Simulation summary

[r²SCAN+D3(BJ)] orthorhombic Mo2ZrSnS8 (Amm2, orthorhombic) (remark: doubtful: it includes the strain energy of another functional's geometry): energy of formation = -0.81 eV per atom
[rMS-RPBEl] hexagonal Mo3VSe8 (P-6m2, hexagonal): largest spin moment on one atom = 1.069 μB
[rMS-RPBEl] orthorhombic Ag7Cd (Fmmm, orthorhombic): energy of formation = -0.03 eV per atom
[DFT-HSE06] tetragonal Fe2CoGe (P4/mmm, tetragonal): net moment = 2.01 μB per atom [lab value: Fe2CoGe (F-43m): saturation moment per atom 1.25 μB (polycrystal, 5 K, SQUID magnetometry at 5 T)]
[DFT-r2SCAN] Co6SnTeSe (I4mm), no spin: density of states within about 0.4 eV of the Fermi level = 1.165 states/eV per atom, energy relative to the ferromagnetic start = 156.9 meV per Co atom
[GFN1-xTB (tight binding)] orthorhombic SnW3Se8 (Imm2, orthorhombic) (remark: doubtful: it relaxed to a cell whose proportions differ from the given one's by over 8%): density of states within about 0.4 eV of the Fermi level = 0.270 states/eV per atom
[r²SCAN+SOC] tetragonal Mn2RuGa (P4/mmm, tetragonal), in the unit cell of Mn2FeGa: density of states within about 0.2 eV of the Fermi level = 0.520 states/eV per atom, largest spin moment on one atom = 3.144 μB, largest orbital moment on one atom, in size = 0.012 μB
[DFT-r2SCAN] Ni2RuTaO6 (R3): calculated band gap = 0.00 eV